{"formula": "orthorhombic Cd3SeS2", "sg": "Imm2, no. 44", "xc": "r2SCAN+D3(BJ)", "calculated band gap [eV]": 1.3}
{"formula": "monoclinic TiSiCO6", "sg": "P2, no. 3", "xc": "DFT (PBEsol)", "calculated band gap [eV]": 3.6}
{"formula": "L12 PdAu3", "sg": "Pm-3m", "xc": "DFT-LDA", "calculated band gap [eV]": 0.0}
{"formula": "HfZr2S6", "sg": "P-3m1", "case": "(11-20) surface, 7.0 Å film", "xc": "hybrid DFT (HSE06)", "calculated band gap [eV]": 1.9}
{"formula": "monoclinic GeSiO4", "sg": "Pc, no. 7", "xc": "PBE+D3", "calculated band gap [eV]": 4.5}
{"formula": "delafossite InCuO2", "sg": "R-3m", "xc": "hybrid DFT (HSE06)", "calculated band gap [eV]": 1.7}
{"formula": "fluorite-type PbF2", "xc": "DFT (PBE)", "calculated band gap [eV]": 4.4, "experiment": "band gap = 5.0 eV (CaF2 type, approximate)"}
{"formula": "orthorhombic SnSi2Ge3", "sg": "Imm2, no. 44", "xc": "HSE06@PBE", "calculated band gap [eV]": 0.8}
{"formula": "rhombohedral InGaMgO4(11-20)", "sg": "R3m, no. 160", "case": "8.4 Å film", "xc": "hybrid DFT (HSE06)", "calculated band gap [eV]": 3.3}
{"formula": "monoclinic In3Al2GaP3As3(010)", "sg": "Cm, no. 8", "case": "18.4 Å film", "xc": "DFT-LDA", "calculated band gap [eV]": 1.0}
{"formula": "monoclinic LaLuO3(010)", "sg": "P21/m, no. 11", "case": "3.8 Å film", "xc": "DFT (PBE)", "calculated band gap [eV]": 3.1, "experiment": "LaLuO3 (Pnma): optical gap = 5.6 eV (at an unstated temperature, on a single crystal)"}
{"formula": "CuAuSn", "case": "(001) slab, about 13 Å thick, with Sb for the outermost Sn", "xc": "DFT (PBE)", "calculated band gap [eV]": 0.0}